Simulation summary

Crystal	Space group	System	Method	Remark	Result	measured
wurtz-stannite MgCu$_2$SiS$_4$	-	-	DD-r2SCANH	-	calculated electronic band gap 3.3 eV	optical gap 3.2 eV (at an unstated temperature, by diffuse reflectance)
ScZnAg2	P4mm	on the lattice of ScAuAg2	LDA	-	calculated electronic band gap 0.0 eV	-
Sc$_2$ZrTiAg$_8$	I4/mmm, #139	-	PET-OMat-S (machine-learned potential)	-	VRH shear modulus G 33.55 GPa; Hill Young's modulus E$_H$ 90.15 GPa; Γ-point frequency of the computational cell's topmost phonon branch 224.0 cm⁻¹; mixing energy relative to ScTiAg$_4$ and ScZrAg$_4$ in the P4/mmm structure 1.591 meV per atom; VRH Poisson's ratio 0.344; longitudinal wave velocity of the polycrystalline aggregate 4.164 km/s	-
Heusler FeCo2Ge	Fm-3m	-0.8% uniaxial strain along [111]	r2SCAN	-	mean atomic volume 12 Å³/atom	-
BaSiP$_2$O$_8$	C2/m, #12	at p = 6 GPa	r2SCAN+D4	-	ε(0) 7	-
V$_6$CN$_5$	Amm2, #38	-	N12	-	E$_{form}$ -0.8 eV/atom	-
Ga$_4$AsSb$_3$	Pmm2, #25	-	PET-MAD-S 1.6 (machine-learned potential)	-	mean atomic volume 27 Å³/atom	-
Ag$_2$WTe$_4$	I$\bar{4}$2m, #121	-	DD-r2SCANH	-	calculated electronic band gap 1.1 eV	-
MoAgNi2	I4/mmm	-	PET-OMat-S (machine-learned potential)	-	E$_{form}$ 0.3 eV/atom	-
Sc$_2$WB$_6$	P6/mmm, #191	-	r2SCAN	without LO-TO splitting	ω$_{max}$(Γ) 868 cm⁻¹	-
ScVB$_4$	Immm, #71	-	SevenNet-l3i5 (machine-learned potential)	-	compression modulus 228 GPa	-
NaTaAs2	I-42d	-	PET-MAD-S 1.6 (machine-learned potential)	-	lowest optical phonon frequency at Γ (imaginary shown as negative) 46.74 cm⁻¹	-
Cd$_3$Zn$_4$Se$_7$	R3m, #160	+2% biaxial strain parallel to (0001), zero out-of-plane strain	Stillinger-Weber (force field)	without LO-TO splitting	ω$_{max}$(Γ) 310 cm⁻¹	-
MnCo$_4$Ga$_3$	R$\bar{3}$m, #166	-2.4% (0001) biaxial strain	SevenNet-0 (machine-learned potential)	-	E$_{strain}$ 16.48 meV per atom; mean in-plane normal stress in the tension-positive convention -9.354 GPa	-
ZrTiPSe$_2$	P2/m, #10	-	r2SCAN+D3(BJ)	-	electronic density of states near the Fermi level (within about 0.4 eV) 0.374 states/eV per atom; Γ-point frequency of the computational cell's topmost phonon branch 397.2 cm⁻¹; mixing energy relative to Ti$_2$PSe$_2$ and Zr$_2$PSe$_2$ in the R$\bar{3}$m structure 28.79 meV per atom	-
Hf$_3$NbC$_2$N$_2$	Pmm2, #25	-	PBEsol	-	resistivity ρ at 300 K 17 μΩ·cm	-
15R-ZnS	R3m	+1.6% biaxial strain in the (0001) plane	r2SCAN	-	lowest optical phonon frequency at Γ (imaginary shown as negative) 50.05 cm⁻¹; mean high-frequency relative permittivity 5.388; directionally averaged long-wavelength refractive index 2.321; extraordinary minus ordinary refractive index -0.004	unstrained ZnS (phase not stated): refractive index 2.26 (below the gap); unstrained ZnS (wurtzite, P63mc): size of the birefringence 0.02; unstrained ZnS (zincblende, F-43m): electronic permittivity 5.35
VCo$_3$Te$_4$	P$\bar{4}$3m, #215	-	HSE06	-	compression modulus 46 GPa	-
Ge3C	P63mc	-	r2SCAN+rVV10	-	E$_{form}$ 0.6 eV/atom	-
MgAgAs-type TiPtGe	-	-1.6% (001) biaxial strain	GW (G₀W₀@PBE)	-	calculated electronic band gap 1.2 eV	-
Ni4Au	C2/m	-	HSE06	-	mean atomic volume 13 Å³/atom	-
CsRb$_2$KS$_2$	P$\bar{4}$m2, #115	-	BLYP	doubtful	hole eff. mass (directional harmonic avg.) 2.775 m0	-
MgHg$_3$S$_2$Se$_2$	R3m, #160	-	PBEsol	without LO-TO splitting	ω$_{max}$(Γ) 300 cm⁻¹	-
TlCdFCl$_2$	P2$_1$/m, #11	-	HSE06	doubtful: it includes the strain energy of another functional's geometry	E$_{form}$ -1.5 eV/atom	-